First-principles data

According to DFT (PBEsol), a (101̄0)-oriented TiCrAs surface [P6̄2m, #189] (t_film = 22.7 Å) has a work function Φ of 4.2 eV.

According to r2SCAN+SOC, the neutral point defect V_Mo (3-fold site) in Nb₂MoAlC₂ [P3m1, #156] (48 atoms/cell) has a DOS within ~0.4 eV of EF of 0.390 states/eV per atom.

At the DFT-LDA level, the neutral point defect Zr_V in Zr₂VAl₃ [R3̄m, #166] (24 atoms/cell) shows a DOS within ~0.4 eV of EF of 0.851 states/eV per atom.

According to DFT (PBEsol), a (100)-oriented ordered GaP₀.₂As₀.₈ surface [Imm2, #44] (t_film = 4.0 Å) has a computed energy gap of 1.6 eV. In the lab, bulk GaP0.2As0.8 (alloy, F-43m) shows a band gap of 1.62 eV (300 K).